DFT results

As measured, ZnLiP (F-43m) has a volume of 16.08 Å³/atom (diffraction). When Nowotny–Juza ZnLiP is calculated with HSEsol, the mean atomic volume is 15.3 Å3/atom. When Tl₃Ca₇O₂ (Cmmm) is calculated with vdW-DF-cx, the mean atomic volume is 22.9 Å3/atom. We ran r²SCAN on CuTbAsH (P4/nmm) and found that its mean atomic volume is 14.7 Å3/atom. When TaCuO₃F (P-1) is calculated with r2SCAN+U, the mean atomic volume is 11.5 Å3/atom. When GaScO₃ (P6₃cm) is calculated with HSE06, the mean atomic volume is 10.9 Å3/atom. We ran r²SCAN on Nb₂Ca₃O₈ (I4₁/a) and found that its mean atomic volume is 13.2 Å3/atom. In the lab, ZnBaOS (Cmcm) shows a volume of 19.47 Å³/atom (240 K, diffraction). We ran r²SCAN on ZnBaOS (Cmcm) and found that its mean atomic volume is 19.5 Å3/atom. When MgFe3Cr8O16 (P-4m2) is calculated with r2SCAN+U, the mean atomic volume is 10.5 Å3/atom.